Computed values

crystal, symmetry, system, lab value, theory, remark, result
cubic TiPbO3, -, Pm-3m starting model, "TiPbO3 (tetragonal, P4mm): highest zone-centre phonon = 794 cm⁻¹ (single crystal, A1(LO3) mode, Raman)", LDA, without LO-TO splitting, top optical phonon 509 cm-1
NbW3, Pm-3m, -, -, GGA-PBEsol, -, energy of formation 0.50 eV/atom
Na2ClBr, R-3m, -, -, GW (G0W0 from PBE), -, calculated band gap 6.86 eV
In2Al7Ni6, R3, under uniaxial strain of +1.2% in the [1-100] direction, -, PET-OMAD-S (machine-learned potential), -, volume 14.4 Å³/atom
Ta2O5, C2/m, -1% equibiaxial strain in (001), -, LDA, -, longest distance from Ta to its first shell of neighbours 2.136 Å; strain normal to the (001) plane 1.159 %
Pb3ZrTi2O9, P4mm, -, -, rev-vdW-DF2, -, lattice constant a 3.982 Å; lattice constant c 12.63 Å; density 7.901 g/cm³; mean distance to the nearest neighbour 2.058 Å
AlGaN2, P3m1, "uniaxially strained by +2% along [11-20], zero transverse strain", "Al0.5Ga0.5N (alloy, P63mc): electronic permittivity = 4.4 (film, in the basal plane, infrared ellipsometry)", GGA-PBEsol, -, lowest optical phonon at the zone centre (negative if imaginary) 182.1 cm⁻¹; mean electronic relative permittivity 5.195; long-wavelength refractive index (mean over directions) 2.279
ZrRu2SrO6, R32, lattice fixed to that of SrFe2ZrO6, -, GGA-PBEsol, -, net moment 0.12 μB/atom